Computed values

## Th3BSe2 in C2/m
HSE06 with spin-orbit coupling results
SOC-induced band gap narrowing (HSE06): 0.00 eV

## Nd2Ir2O7 in Fd-3m, no spin
DFT (r2SCAN) results
mass density: 9.31 g/cm^3
electronic density of states at the Fermi level N(EF): 0.532 per eV per atom

## mercury zinc selenide (Hg2ZnSe3) in Cc
hybrid DFT (HSE06) results
calculated minimum direct band gap: 0.57 eV
calculated band gap in the presence of spin-orbit coupling: 0.46 eV

## Ti4AgZn in P4/mmm, (001) surface
DFT (r2SCAN) results
E_surf: 1.45 J/m2

## Th-Mg-Al compound ThMg4Al2 in P42/mnm
DFT (r2SCAN) results
V/N: 22.7 Å^3/atom

## Ca2Ge in Pnma
the study of doping limits (r2SCAN+rVV10, against HSE06's band edges) results
n-type doping limit below the CBM: -0.608 eV
VBM-referenced Fermi energy at the hole-doping limit: -0.72 eV

## Ni2Se in P4/nmm
DFT (r2SCAN) results
calculated band gap: 0.00 eV

## hafnium tantalum carbide (HfTa5C6) in C2/m, dilute Nd impurity
DFT (r2SCAN) results
solution energy of Nd on the Hf site: 1.30 eV
Hf-site substitutional solution enthalpy of Nd at solute saturation: 1.95 eV
volume change per Nd atom substituting for Hf: 9.2 Å^3

## strontium scandium chromium oxide (Sr3ScCrO6) in R-3c
DFT (r2SCAN) results
largest local moment: 2.35 μB
magnetisation μ0M: 0.00 T
energy gain of the FM state over the most stable alternative spin configuration: -10 meV per magnetic atom

## Ruddlesden-Popper ZrSr2O4 in I4/mmm, (100) surface plane
DFT (r2SCAN) results
E_surf: 0.99 J/m2

## Hf4ZrN4 in I4/m, (001) surface
DFT (r2SCAN) results
workfunction: 2.58 eV

## CdAg2GeS4 in Pmn21, neutral S-site vacancy (VS), S-rich
hybrid DFT (HSE06) results
E_form: 1.93 eV

## BaSiN2 in Cmce
r2SCAN+rVV10 results
E_form: -1.45 eV/atom

## Ti-Pd-Cu compound TiPdCu2 in Pmmn
r2SCAN+rVV10 results
net magnetization: 0.00 Bohr magnetons per atom

## silver tin selenide (Ag4SnSe5) in I4/m, (101) surface plane
r2SCAN+rVV10 results
E_surf: 0.57 J/m2

## rubidium trifluoromethanolate in P21/c
hybrid DFT (HSE06) results
calculated minimum direct band gap: 8.53 eV

## barium iridium oxide (Ba8IrO2) in C2/m
DFT (r2SCAN) results
shear modulus G: 5 GPa
Young's modulus E: 13 GPa

## Rb2SiS3 in C2/m
DFT (r2SCAN) results
shear modulus G: 8 GPa
Young's modulus E: 21 GPa

## magnesium beryllium telluride (MgBeTe2) in I-42d
hybrid DFT (HSE06) results
calculated band gap: 2.89 eV

## Zr2SbP in P63/mmc
DFT (r2SCAN) results
mass density: 6.53 g/cm^3
decomposition energy ΔEd (compound minus competing phases): -103 meV/atom
atomisation energy per atom: 5.62 eV/atom
electronic density of states at the Fermi level N(EF): 0.25 per eV per atom

## beta-NaFeO2-type lithium gallium sulfide
DD-r2SCANH with spin-orbit coupling results
calculated band gap: 5.05 eV
observed: band gap 4.15 eV (orthorhombic Pna21, single crystal, optical absorption)

## chalcopyrite copper aluminum sulfide
DFT (r2SCAN) results
V/N: 18.4 Å^3/atom
observed: volume 18.38 Å³/atom (diffraction)

## cobalt zinc boride (Co2ZnB) in C2/m
r2SCAN+rVV10 results
V/N: 9.8 Å^3/atom

## barium zirconium oxide (Ba3ZrO5) in I4/mcm
r2SCAN+rVV10 results
bulk modulus B: 70 GPa

## Ti-Zn compound TiZn4 in I4/m, no spin
DFT (r2SCAN) results
mass density: 7.01 g/cm^3
atomisation energy per atom: 2.15 eV/atom
electronic density of states at the Fermi level N(EF): 0.712 per eV per atom

## rock salt niobium(IV) carbide
DFT (PBEsol) results
E_form: -0.62 eV/atom
observed: formation enthalpy -33.2 kcal/mol (298 K)

## Zn5SeS4 in R3m, neutral Zn-site vacancy (VZn)
r2SCAN+rVV10 results
remark: unsure
net moment change per monovacancy (ΔM_vac): 0.00 μB

## ScSbO4 in P2/c
DFT (r2SCAN) results
mass density: 5.48 g/cm^3
atomisation energy per atom: 5.55 eV/atom

## mercury zinc telluride (HgZn3Te4) in I-42m
r2SCAN+rVV10 results
calculated band gap: 1.16 eV

## stannite-type CZGS, (110) surface plane
DFT (r2SCAN) results
remark: on (110), next to Cu, S and Zn
r²SCAN co-adsorption energy of adjacent H2 fragments: -0.25 eV

## perovskite-type Rh3LuB
DFT (PBEsol) results
bulk modulus B: 211 GPa

## La17Sn6ReO36 in P1
DFT (r2SCAN) results
E_form: -3.01 eV/atom